Simulation summary

Task: estimate the MACE-MPA-0 (machine-learned potential) result for HfZr3S8 [C222].
Answer: atomic volume 23.9 Å³ per atom

Task: estimate the Tersoff (force field) result for Ge5Si9 [R3m].
Answer: modulus of rigidity (Hill average) 55.05 GPa, Young's modulus (Voigt–Reuss–Hill average) 137.0 GPa, stiffness matrix element C11 172.0 GPa, stiffness matrix element C12 53.69 GPa, stiffness matrix element C13 43.37 GPa and stiffness matrix element C33 180.2 GPa

Task: estimate the GGA-PBEsol result for an isolated sheet of GaSbTe2Se (remark: doubtful).
Answer: vacuum work function 5.40 eV

Q: What does GGA-PBEsol give for HfSiC2 [Cm] (remark: doubtful: the k-points may have missed a band edge, or a crossing of bands)?
A: The electron band mass is 0.56 m_0.

Task: estimate the DFT-LDA result for Pt2Pd2GeSi3 [Pm] (-3% biaxial strain in the (001) plane).
Answer: distance from Ge to its farthest first-shell neighbor 2.754 Å and strain component in the direction normal to (001) 3.582 %

Task: estimate the PET-MAD-S 1.6 (machine-learned potential) result for RbC8 [P6/mmm] (+1% equibiaxial strain in (0001)).
Answer: E_strained − E_unstrained 4.416 meV/atom and average in-plane normal stress (+ tensile, − compressive) 5.163 GPa

Q: What does HSE06@PBE give for In4Te2SeS [Pm]?
A: The computed energy gap is 0.85 eV.

Task: estimate the GFN1-xTB (tight binding) result for hexagonal-diamond Ge [P63/mmc] (+3.6% shear strain between [11-20] and [0001]).
Answer: E_strained − E_unstrained 2.649 meV/atom and stress in shear 0.970 GPa

Task: estimate the PW91 result for β-MoSi2 (remark: without LO-TO splitting).
Answer: maximum zone-center phonon frequency (no LO-TO splitting) 413 cm^-1
In the lab, MoSi2 (I4/mmm) shows a highest zone-centre phonon of 440 cm⁻¹ (Raman scattering).

Q: What does GGA-PBE give for TiVP4O14 [P1] (-2% equibiaxial strain in (001))?
A: The length of lattice vector a is 4.792 Å, the b lattice parameter is 6.817 Å, the lattice constant c is 8.302 Å, the mass per unit volume is 2.831 g/cm³, the average nearest-neighbour interatomic distance is 1.573 Å and the minimum distance from O to its nearest neighbors is 1.519 Å.

Q: What does GGA-PBEsol give for CaBe2Sb2 [P-3m1]?
A: The computed smallest valence-to-conduction band gap at the same k-point is 0.977 eV.

Q: What does MACE-MPA-0 (machine-learned potential) give for Dion–Jacobson layered perovskite CsLaNb2O7 (under uniaxial strain of +2.25% in the [001] direction)?
A: The atomic volume is 16.5 Å³ per atom.
As measured, unstrained CsLaNb2O7 (P4/mmm) has a volume of 15.49 Å³/atom (296 K, diffraction).

Q: What does GGA-PBEsol give for CsSnClI2 [Pmmm] (+1% biaxial strain in the (001) plane)?
A: The E_strained − E_unstrained is 0.818 meV/atom and the average in-plane normal stress (+ tensile, − compressive) is 0.377 GPa.

Task: estimate the revPBE result for ZrHfCN [Cm] (+1% equibiaxial strain in (010)).
Answer: near-Fermi-level density of states (DOS, window half-width ≈ 0.2 eV) 0.249 states/eV per atom, E_strained − E_unstrained 4.009 meV/atom and average in-plane normal stress (+ tensile, − compressive) 5.018 GPa

Task: estimate the GGA-PBE result for VMoNiGa2 [Cmce].
Answer: length of lattice vector a 5.382 Å, b lattice parameter 20.82 Å and lattice constant c 5.171 Å

Task: estimate the GGA-PBE result for Sr2RhO4 [I4/mmm] (under 9 GPa).
Answer: net spin moment 0.14 μ_B/atom